First-principles data

A (111) slab of lanthanum hexaboride in Pm-3m (7.2 Å thick) was studied in PBEsol, where its work function φ equals 4.50 eV. Experimentally, it has a work function of 2.8 eV (single crystal, (111) face, 300 K, field-emission retarding potential).
Within LDA, a (111) slab of CaF2-type nickel disilicide (6.2 Å thick) (remark: doubtful: it includes the strain energy of another functional's geometry) is found to have a surface formation energy of 1.32 J m⁻².
Within HSE06@PBE, a (100) slab of AsGa3P2 in I-4m2 (3.9 Å thick) is found to have an EA of 3.18 eV.
N-site O in rock-salt zirconium nitride in Fm-3m (substitution level 1/16) was studied in PBE, where its N(E) within ~0.4 eV of E_F equals 0.309 states/eV per atom.